Compound	Symmetry	Case	Functional	Result	experiment
C8H6CrSe4	P-1	-	evGW0@r²SCAN	theoretical smallest direct gap 3.035 eV	-
NaAg3TiTe4	P-43m	-	TASK	theoretical smallest direct gap 1.750 eV	-
Br6PdTe2	P-1	P = 6 GPa	optB86b-vdW	theoretical smallest direct gap 0.924 eV	-
AuBaFSe	P4/nmm	constrained to the BaAgSeF lattice	GGA-PBEsol	theoretical smallest direct gap 0.395 eV	-
montroydite (HgO)	Pnma	-	HSE06+D3	theoretical smallest direct gap 3.028 eV; hole mass (harmonic mean over directions) 1.237 m_e	-
NbSe12Sn2Ta3	P1	-	HLE17	theoretical smallest direct gap 0.401 eV	-
InSc2Al4N7	R3m	-1% biaxial strain in the (0001) plane	evGW0@r²SCAN	theoretical smallest direct gap 2.762 eV	-
anatase O2Ti	-	ε_biax = -1% in the (001) plane	rev-vdW-DF2	theoretical smallest direct gap 2.523 eV	unstrained O2Ti (anatase, I41/amd): smallest direct gap 3.5 eV
K3In2Br5	I4/mmm	-3.6% biaxial strain in the (100) plane	evGW@r²SCAN	theoretical smallest direct gap 3.220 eV	-
Cs2K2PSb3Zn4	Cm	+2.4% uniaxial deformation along [001]	HSE12	theoretical smallest direct gap 0.900 eV	-
C2H9N4O4Bi	Cc	-	RS-DDH	theoretical smallest direct gap 6.273 eV	-
HfMgO6Pb2	F-43m	-	GAM	theoretical smallest direct gap 1.163 eV	-
wolframite-type MgO4W	-	ε_biax = +0.5% in the (001) plane	mTASK	theoretical smallest direct gap 4.535 eV	unstrained MgO4W (wolframite, monoclinic, P2/c): band gap 4.06 eV
BeCdSeTe	P3m1	-	PBE0	theoretical smallest direct gap 2.897 eV	-
Al2InN4Y	P3m1	ε_biax = -3% in the (0001) plane	GW (G₀W₀@PBEsol)	theoretical smallest direct gap 2.188 eV	-
CsPbBr3	Cmcm	+2% uniaxial strain along [100], other dimensions held	revPBE0	theoretical smallest direct gap 4.492 eV	-
Ga3Al2P4Sb	Imm2	+3% biaxial strain in the (001) plane	HSE06 hybrid DFT	theoretical smallest direct gap 1.461 eV; energy relative to the unstrained cell 15.73 meV/atom; mean in-plane stress, positive in tension 3.646 GPa	-
GeMn2Se4	I-42m	-1.6% uniaxial deformation along [001]	DFT-LDA	theoretical smallest direct gap 1.026 eV	-
K2NbO6Ta	Cm	+2% uniaxial deformation along [001]	GW (G₀W₀@r²SCAN)	theoretical smallest direct gap 4.188 eV	-
Cs2InF5	P4/mmm	-	HSE06 hybrid DFT	theoretical smallest direct gap 7.040 eV	-
N3PZn2	Cmc2_1	ε_biax = -1% in the (001) plane	HSE06 hybrid DFT	theoretical smallest direct gap 5.055 eV; energy relative to the unstrained cell 2.737 meV/atom; mean in-plane stress, positive in tension -4.170 GPa	-
C10H10O4Te2	P-1	P = 1.5 GPa	DD-r²SCANH	theoretical smallest direct gap 4.586 eV	-
GeMg3O8Sn4	Pm	P = 3 GPa	HSE06 hybrid DFT	theoretical smallest direct gap 1.175 eV	-
Al4InP2Sb3	Imm2	+1.5% uniaxial deformation along [001]	HSE06 hybrid DFT	theoretical smallest direct gap 1.393 eV; energy relative to the unstrained cell 1.252 meV/atom; uniaxial stress, positive in tension 1.023 GPa	-